Calculated properties

| Crystal | Symmetry | System | Functional | Remark | Result | experimental value |
|---|---|---|---|---|---|---|
| tetragonal Co8 Ga1 | I4/mmm | (001) face, 5.2 Å film | HISS | - | net moment 1.69 μB/atom | - |
| Ba1 Ga2 Pt2 | - | (100) surface slab, about 9 Å thick, with In for the outermost Ga | HSE06 | - | work function 3.31 eV | - |
| NiAs-type aluminium phosphide | P6_3/mmc | neutral phosphorus vacancy (V_P), 48-atom cell | r2SCAN | - | mean outward shift of the defect site's first shell of neighbours 0.054 Å; largest shift of a host atom 0.069 Å | - |
| tetragonal Ba2 In4 Sn1 Zn3 | P-4m2 | neutral indium vacancy (V_In) (site 1 of 3), 30-atom cell, from the pure elements | MACE-MPA-0 (machine-learned potential) | - | defect formation energy 1.10 eV | - |
| orthorhombic Ge1 O8 Ti1 Zr2 | Cmmm | (100) face, 9.9 Å film | LDA | doubtful: it includes the strain energy of another functional's geometry | surface energy 1.21 J/m2 | - |
| Rb2PuCl6 | P-3m1 | (10-10) surface, 18.8 Å film | HSE06 | - | calculated band gap 2.72 eV | - |
| tetragonal In1 Te1 Zr1 | I4/mmm | - | HSE06 | - | calculated band gap 0.00 eV | - |
| monoclinic C3 N4 Ti8 | C2/m | silicon-for-carbon substitution (Si_C) (site 2 of 2), 1 in 6 | MS0 | - | density of states within about 0.4 eV of the Fermi level 0.346 states/eV per atom | - |
| hexagonal Ca1 Si1 Zn1 | P6_3/mmc | (11-20) face, 4.2 Å film | PBEsol | - | surface energy 1.16 J/m2 | - |
| monoclinic C4 Hf7 Si2 Zr1 | Cm | - | r2SCAN | - | mean distance from Hf to its 2 nearest neighbours 2.302 Å | - |
| cubic Co1 Rh1 Ti1 Zn1 | F-43m | (110) face, 8.3 Å film | HSE06 | - | calculated band gap 0.00 eV | - |
| Ag2CdSiS3Te | Cm | (010) surface, 7.9 Å film | TM | - | electron affinity 4.09 eV | - |
| tetragonal Al1 Fe4 Si3 | P4/mmm | neutral aluminum vacancy (V_Al), 32-atom cell | PBEsol | - | density of states within about 0.4 eV of the Fermi level 0.742 states/eV per atom | - |
| reidite (zirconium orthosilicate) | - | zinc-for-silicon substitution (Zn_Si), 1 in 8 | r2SCAN | - | calculated widest gap near the Fermi level 4.306 eV; calculated gap between filled and empty levels 0.000 eV | undoped ZrSiO4 (body-centred tetragonal, I41/amd): band gap 6.5 eV (approximate experimental value) |
| tetragonal potassium tetrafluoropalladate(II) | P4/mmm | neutral fluorine vacancy (V_F), 28-atom cell, from the pure elements | LDA | doubtful: it includes the strain energy of another functional's geometry | defect formation energy 4.45 eV | - |
| tetragonal Br2 Cd1 Cl2 Rb2 | I4/mmm | neutral rubidium vacancy (V_Rb), 35-atom cell | r2SCAN | - | net spin moment of the cell 1 μB; largest spin moment on one atom 0.143 μB | - |
| L10 PdCd | - | (110) face, 10.6 Å film | r2SCAN | - | density of states within about 0.2 eV of the Fermi level 0.328 states/eV per atom | - |
| cubic Ge1 Pt7 | Fm-3m | neutral germanium vacancy (V_Ge), 32-atom cell, Pt-rich | HSE06 | doubtful: it includes the strain energy of another functional's geometry | defect formation energy 0.47 eV | - |
| trigonal Al2 Cu1 Ru3 | P-3m1 | (10-10) face, 14.5 Å film | rev-vdW-DF2 | - | work function 4.87 eV | - |
| Heusler Rh2CuSn | Fm-3m | - | r2SCAN | - | lattice constant a 6.154 Å; density 11.06 g/cm³; mean distance to the nearest neighbour 2.665 Å; shortest distance between two atoms 2.665 Å | a = 6.146 Å (diffraction) |
| RbMoTeO6 | P312 | (11-20) surface, 10.7 Å film | PET-MAD-S 1.6 (machine-learned potential) | - | surface energy -0.11 J/m2 | - |
| monoclinic S6 Ta2 W1 | C2/m | - | rev-vdW-DF2 | - | calculated band gap 0.00 eV | - |
| orthorhombic Co1 Ge2 Hf2 | Cmmm | iridium-for-cobalt substitution (Ir_Co), 1 in 6 | r2SCAN | - | lattice constant a 8.853 Å; lattice constant b 8.853 Å; lattice constant c 4.185 Å; mean distance from the doped site to its 4 nearest neighbours 2.503 Å; change in volume per atom 0.826 % | - |
| tetragonal Fe1 Pt1 Rh2 | P4/mmm | neutral iron vacancy (V_Fe), 32-atom cell | PBEsol | - | density of states within about 0.4 eV of the Fermi level 1.042 states/eV per atom; spin polarisation near the Fermi level 10.70 %; net spin moment of the cell 26.61 μB; largest spin moment on one atom 3.144 μB | - |